Crystal, measured, Method, Volume [Å³ per atom]
trigonal iron thiogallate, volume = 19.91 Å³/atom (diffraction), rev-vdW-DF2, 20